Computed values

ZrNi2Al5 (I4/mmm), (114) surface, no spin / r²SCAN / surface energy γ: 1.76 J m-2
InCuGeSe4 (I-4, no. 82) / HSE / theoretical electronic band gap: 1.74 eV; vs expt.: InCuGeSe4 (tetragonal): band gap = 1.3 eV
AlNi2Ho2 (112) surface (Immm, no. 71) / RPBE (remark: on (112), next to Ho and Ni) / RPBE activation energy for N2 dissociation from the gas phase: 0.18 eV
GaInZnO4 (R3m, no. 160) / HSE / theoretical electronic band gap: 3.04 eV; vs expt.: GaInZnO4 (R-3m): band gap = 3.27 eV (powder, optical gap)
Sc16Ge15NbO56 (R-3m, no. 166) / r²SCAN (remark: the magnetic order is undecided) / total magnetic moment per atom: 0.01 μ_B/atom
Ba2Fe6O11 (Pnnm), interstitial S / r²SCAN+U / binding energy of a single interstitial S atom: -1.42 eV / relaxation volume Ω_rel of an interstitial sulfur atom: 7.0 Å^3 / total magnetic moment of the cell with one extra S atom relative to the pristine cell: 0.00 Bohr magnetons
NbLi8O6 (001) surface (P-1, no. 2) / r²SCAN (remark: on (001), next to Li) / kinetic barrier to dissociative adsorption of CH4 gas with the r2SCAN meta-GGA: 1.652 eV / CH4 dissociated-state energy with the fragments next to each other (r2SCAN meta-GGA): -0.79 eV / r2SCAN TS energy for CH4 dissociation relative to the gas-phase molecule and clean surface: 1.65 eV
Bi2Ca4O9 (P-3c1, no. 165) / r²SCAN+rVV10 / ΔHf: -2.31 eV per atom
Zn3Se2S (Cc, no. 9) / r²SCAN / theoretical electronic band gap: 2.08 eV
CaBe2P2 (P-3m1), (0001) surface / r²SCAN / surface energy γ: 0.68 J m-2
ZrAg2 (I4/mmm) / r²SCAN / volume: 18.9 Å3/atom
Ba2Si5N8 (Pmn21, no. 31) / r²SCAN+rVV10 / density: 4.66 g/cm^3 / formation energy with respect to competing phases: -24 meV per atom / cohesive energy (E_coh): 5.89 eV per atom